Computed values

* rhombohedral NaAgClBr in No. 160, +0.75% biaxial strain in the (0001) plane: RPBE energy relative to the unstrained cell 0.321 meV/atom, mean in-plane stress, positive in tension 0.224 GPa
* monoclinic WMoS4 in No. 6, -0.5% biaxial strain in the (001) plane: GW (G0W0@PBE) calculated band gap 1.26 eV; vs measured: unstrained WMoS4 (alloy, P63/mmc): band gap 1.4 eV (photoluminescence at ambient conditions)
* cubic perovskite AgMgF3 in No. 221: GGA-PBEsol shear modulus (Hill average) 38.99 GPa, Young's modulus (Hill average) 101.9 GPa, elastic constant C11 158.3 GPa, elastic constant C12 52.43 GPa, elastic constant C44 31.71 GPa
* cubic WAg in No. 221, at 4 GPa: GGA-PBE (remark: without LO-TO splitting) top optical phonon 159 cm-1
* rhombohedral AgAuSSe in No. 160: r2SCAN meta-GGA calculated band gap 0.00 eV
* Ba3Ti2O7 in Fmm2, +1% biaxial strain in the (001) plane: rigid-ion Morse (force field) (remark: doubtful) energy relative to the unstrained cell 2.395 meV/atom, mean in-plane stress, positive in tension 2.657 GPa
* β-germanium nitride in No. 176, +1% biaxial strain in the (0001) plane: PW91 (remark: doubtful) hole mass (harmonic mean over directions) 4.059 m_e
* rhombohedral GaAl in No. 166: PET-OMat-S (machine-learned potential) volume 17.5 Å³/atom
* triclinic HfPbGeSiO8 in No. 2: TPSS calculated smallest direct gap 1.393 eV
* tin dioxide (SnO2), two-dimensional (2D) nanosheet: rev-vdW-DF2 ionization energy 8.47 eV
* InGa2P2As in P3m1: GGA-PBEsol energy of formation -0.29 eV/atom
* SnHfO3 in R-3, +3% biaxial strain in the (0001) plane: rev-vdW-DF2 calculated band gap 2.47 eV
* tetragonal GeSiO4 in No. 82: GGA-PBE volume 15.9 Å³/atom
* monoclinic KRbBi2F8 in No. 10: WC (remark: doubtful) mean electron mass 1.26 m_e
* monoclinic Sc4Ga3N7 in No. 12: r2SCAN meta-GGA density 5.458 g/cm³, mean distance to the nearest neighbour 2.099 Å, lattice constant a 10.35 Å, lattice constant b 3.142 Å, lattice constant c 9.150 Å, β of the conventional cell 94.90 °
* wurtzite cadmium telluride in No. 186: r2SCAN+rVV10 volume 34.7 Å³/atom; vs measured: CdTe (F-43m): volume 34.01 Å³/atom (diffraction)
* trigonal TaZr2SnSe3S5 in No. 156, on the lattice of TaMo2SnSe3S5: PBE+D3(BJ) mean distance to the nearest neighbour 2.539 Å, mean distance from the Zr site to its 6 nearest neighbours 2.547 Å
* MgZnHfSnO6 in R3, -1.2% uniaxial strain along [0001]: r2SCAN meta-GGA volume 11.2 Å³/atom
* Ru4Co in R-3m, +2.4% biaxial strain in the (0001) plane: GGA-PBE volume 13.8 Å³/atom
* corundum-type V2O3 in R-3c: r2SCAN meta-GGA largest spin moment on one atom 1.883 μB; vs measured: ordered moment 1.2 μB (for V)
* rhombohedral In6AlAs7 in No. 160: GGA-PBE density 5.126 g/cm³, mean distance to the nearest neighbour 2.632 Å, lattice constant a 4.330 Å, lattice constant c 74.24 Å, mean distance from the Al site to its 4 nearest neighbours 2.568 Å
* trigonal InGaAlP3 in No. 156: PBEsol+D3 energy of formation -0.36 eV/atom
* trigonal In6Ga2Se5S3 in No. 156, +3% uniaxial strain along [1-100]: DFT-LDA (remark: doubtful: the gap is so narrow that the bands may be crossed or inverted) calculated band gap 0.05 eV
* LaAl3O6 in P3m1: MACE-MPA-0 (machine-learned potential) (remark: without LO-TO splitting) top optical phonon 780 cm-1
* cubic NiAg3 in No. 221, on the lattice of PtAg3: GGA-PBEsol bulk modulus 92 GPa
* Ni4GeSi3 in R3, -3.6% biaxial strain in the (0001) plane: r2SCAN meta-GGA density of states within about 0.2 eV of the Fermi level 0.383 states/eV per atom, energy relative to the unstrained cell 27.66 meV/atom, mean in-plane stress, positive in tension -10.88 GPa
* gallium arsenide (GaAs): LAK volume 23.9 Å³/atom; vs measured: volume 22.59 Å³/atom (diffraction)
* PbSnO2, two-dimensional (2D) nanosheet, +1% biaxial strain in its plane: PBE0@PBE calculated band gap 3.98 eV
* monoclinic Cd4SSe2Te in No. 6, +2% biaxial strain in the (001) plane, other dimensions held: r2SCAN meta-GGA mean distance to the nearest neighbour 2.658 Å, shortest distance from Se to its first shell of neighbours 2.655 Å, longest distance from Se to its first shell of neighbours 2.728 Å
* Cu3Ga in Pm-3m, on the lattice of Ni3Ga: DFT-LDA (remark: without LO-TO splitting) top optical phonon 296 cm-1
* trigonal TaWSi2C4 in No. 156: PET-OMat-S (machine-learned potential) lowest optical phonon at the zone centre (negative if imaginary) 72.04 cm⁻¹
* rhombohedral Zn2BiBr in No. 166: GGA-PBE density of states within about 0.2 eV of the Fermi level 0.332 states/eV per atom, mean Fermi velocity 7.673 10⁵ m/s, elastic constant C11 51.97 GPa, elastic constant C12 42.91 GPa, elastic constant C13 34.67 GPa, elastic constant C33 72.19 GPa